compound & space group & case & measured & functional & theoretical energy gap [eV] \\
\hline
hexagonal PbSrSn₂O₆ & P-6m2, no. 187 & at 6 GPa & - & HSE06@PBE & 4.24 \\
rutile tin dioxide & - & +1.5% shear strain between [100] and [001] & unstrained SnO2 (rutile, P42/mnm): band gap 3.8 eV (powder, UV-vis-NIR diffuse reflectance) & GW (G₀W₀@PBE) & 1.73 \\
MnFe3 & Pmm2 & - & - & DFT-PBE & 0.00 \\
orthorhombic ordered Ge₀.₅Si₀.₅O₂ & Cmmm, no. 65 & +1.6% uniaxial strain along [100], other dimensions held & - & PBE+D3 & 2.38 \\
triclinic SnGeS₃Se & P1, no. 1 & - & - & HSE06@PBE & 2.88 \\
tetragonal Cs₃TiF₇ & P4/mbm, no. 127 & - & - & DFT-r2SCAN & 3.67 \\
Ga4TeSe3 & P2/m & - & - & PBE0@PBE & 2.08 \\
hexagonal silicon pyrophosphate & P6₃/m, no. 176 & started as P63 & - & HSE06@PBE & 8.13 \\
orthorhombic YInAlN₃ & Amm2, no. 38 & - & - & LAK & 0.63 \\
rhombohedral ScGaAl₂S₆ & R3, no. 146 & - & - & DFT-HSE06 & 2.45 \\
β-quartz silica & - & -3% biaxial strain in the (0001) plane & unstrained SiO2 (phase not stated): band gap 8.8 eV & HSE06@PBE & 7.42 \\
trigonal TiMoAlC & P-3m1, no. 164 & at 4 GPa & - & DFT-PBE & 0.00 \\